Computed values

Within PBE+U, NiAuF6 (space group R-3) is found to have a volume per atom of 13.8 Å^3/atom.

SrRu2P2 (space group I4/mmm) was studied in DFT (PBEsol), where its formation energy per atom equals -0.96 eV per atom.

Within r²SCAN+rVV10, monoclinic CuCd(OH)4 (space group P2_1) is found to have a crystal density of 4.68 g/cm3, an energy relative to the most stable decomposition products of 33 meV/atom and an atomisation energy per atom of 3.66 eV per atom.

tetragonal K4ScCr2F12 (space group I4_1) was studied in r²SCAN+U, where its magnetic moment per atom equals 0.00 Bohr magnetons per atom.

Within r²SCAN+rVV10, tetragonal CoCl2 (space group P4_2/nmc) is found to have a volume per atom of 23.1 Å^3/atom. As measured, CoCl2 (R-3m) has a volume of 21.09 Å³/atom (diffraction).

Within PBEsol+U+V, rhombohedral FeCrO3 (space group R-3) (element: Fe) is found to have an average linear-response Hubbard U of 5.98 eV, an average intersite interaction V with the ligands from linear-response theory of 0.97 eV and a PBEsol+U+V d-orbital weight at the VBM of 16 %.

tetragonal CsMnCrF6 (space group P4_122) was studied in r²SCAN+U, where its volume per atom equals 16.4 Å^3/atom.

Within DFT (PBE), SrCa2CrO5 (space group I4/mcm) is found to have a volume per atom of 13.7 Å^3/atom.

orthorhombic KBeH3 (space group Pnma) (temperature: 300) was studied in PET-OMAD, anharmonic (SCPH) (on a structure that the potential relaxed and DFT didn't), where its MLIP-based SCPH lowest static phonon frequency of the superlattice at 300 K equals -34 cm^-1, its static ω of the softest cell-doubling phonon (T = 300 K, SCPH, ML potential) equals -20 cm^-1 and its anharmonicity measure σ^A at 300 K (SCPH, MLIP) equals 0.41.

Within r²SCAN+rVV10, MoKrI3 (space group P-6m2) is found to have a crystal density of 4.91 g/cm3, an energy relative to the most stable decomposition products of 10 meV/atom and an atomisation energy per atom of 2.39 eV per atom.

orthorhombic Rb3NbSe2S2 (space group Fmm2) was studied in hybrid DFT (HSE06), where its calculated smallest direct gap equals 2.93 eV.

tetragonal ZnSO4 (space group I-4) was studied in DFT (PBE), where its crystal density equals 2.80 g/cm3, its energy relative to the most stable decomposition products equals -62 meV/atom and its atomisation energy per atom equals 4.19 eV per atom. In experiments on ZnSO4 (Pnma), the density is 3.8 g/cm³ and the cohesive energy is 2389 kJ/mol (standard enthalpy of atomisation at 298 K).

rhombohedral Ac2NiPdO6 (space group R-3) was studied in r²SCAN+U, where its magnetic moment per atom equals 0.00 Bohr magnetons per atom.

MoS2 (space group Cm) was studied in DFT (PBE), where its calculated smallest direct gap equals 0.20 eV.

Within r²SCAN+U, Li2CoSiO4 (space group I-4) is found to have a crystal density of 3.33 g/cm3.

Rb3Na2Ni2F12 (space group Cm) was studied in r²SCAN+U, where its formation energy per atom equals -2.50 eV per atom.